As measured, CaSnSiO5 (C2/c) has a static permittivity of 11.4 (polycrystal, microwave dielectric measurement). According to PBE, CaSnSiO5 (C2/c) has a static dielectric constant ε0 of 20.0.
In the lab, Ca(In0.5Nb0.5)O3 (alloy, perovskite) shows a static permittivity of 30 (ceramic, microwave frequency). At the B3LYP level, Ca₂InNbO₆ (P2₁/c, No. 14) shows a static dielectric constant ε0 of 31.6.
According to r2SCAN+D4, with HSE06's ε∞, BaFeF4 (Cmc21) has a static dielectric constant ε0 of 10.3.
When ZnSiP2 (I-42d) is measured, the static permittivity is 11.52 (average over crystal directions). At the r2SCANh level, chalcopyrite ZnSiP2 (I-42d) shows a static dielectric constant ε0 of 10.7.